First-principles data

| compound | symmetry | system | functional | remark | result | measured |
|---|---|---|---|---|---|---|
| monoclinic C<sub>16</sub>H<sub>6</sub>F<sub>4</sub>N<sub>2</sub>O<sub>2</sub> | No. 14 | external pressure of 4 GPa | HSE06+D3(BJ) | doubtful: the cell isn't fully relaxed | theoretical band gap 1.63 eV | - |
| monoclinic Nb2 Ni1 S4 Se2 | No. 12 | shear strain of +1.2% between the [001] and [010] directions | PBEsol+DMFT | - | theoretical band gap 0.00 eV | - |
| monoclinic S2 Se2 Sn1 Zr1 | No. 12 | - | rVV10 | - | lowest optical phonon at the zone centre (negative if imaginary) 22.12 cm⁻¹ | - |
| orthorhombic Al4 Cu2 Ir1 | No. 65 | - | HSEsol | - | theoretical band gap 0.00 eV | - |
| hexagonal Al1 Ga1 Np1 | No. 191 | +2.4% (0001) biaxial strain | optB86b-vdW | - | magnetic moment 1.19 μB per atom | - |
| triclinic Cl2 Ga1 I2 Y1 | No. 2 | -2% (001) biaxial strain | vdW-DF | doubtful | electron effective mass 1.42 electron masses | - |
| chloranil (C<sub>6</sub>Cl<sub>4</sub>O<sub>2</sub>) | - | external pressure of 1.5 GPa | r2SCAN+D3(BJ) | - | volume 15.2 Å³ per atom | C6Cl4O2 (P21/c) at ambient pressure: volume = 17.01 Å³/atom (100 K, diffraction) |
| orthorhombic ordered Sn<sub>0.2</sub>Ge<sub>0.8</sub>Se | No. 71 | +2% uniaxial strain parallel to [001] | SOGGA11 | - | volume 21.9 Å³ per atom | - |
| trigonal Cd3 Mg1 S6 Zn2 | No. 156 | same cell size and shape as MgCd<sub>3</sub>Zn<sub>2</sub>Se<sub>6</sub> | PBEsol | - | hole mass (harmonic mean over directions) 0.438 m_e; shear modulus (Hill average) 21.05 GPa; Young's modulus (Hill average) 51.96 GPa; elastic constant C11 60.49 GPa; elastic constant C12 20.68 GPa | - |
| cubic Ag (silver) | No. 229 | - | AM05 | - | volume 17.0 Å³ per atom | Ag (Fm-3m): volume = 16.87 Å³/atom (diffraction) |
| zircon-type scandium vanadate | - | +1.5% (110) biaxial strain | HSE06 | - | strain normal to the (110) plane -1.752 % | - |
| tetragonal Cd1 Cu2 Sn1 Te4 | No. 82 | - | PBEsol | doubtful: it relaxed to a cell whose proportions differ from the given one's by over 8% | volume 29.4 Å³ per atom | - |
| Zr2N2O | I4/mmm | +2% biaxial strain in the (100) plane | GLLB-SC | - | theoretical smallest direct gap 3.676 eV | - |
| AlB2-type WB2 | P6/mmm | - | MACE-MPA-0 (machine-learned potential) | - | bulk modulus 259 GPa | WB2 (P63/mmc): bulk modulus = 349 GPa (powder, ultrasonic) |
| rhombohedral ordered Cd<sub>0.4</sub>Hg<sub>0.2</sub>Zn<sub>0.4</sub>Se | No. 160 | - | r²SCAN | - | hole mass (harmonic mean over directions) 0.213 m_e | - |
| PbSb2O6 | P-31m | -1.5% biaxial strain in the (0001) plane | PBEsol | - | electron effective mass 0.38 electron masses | - |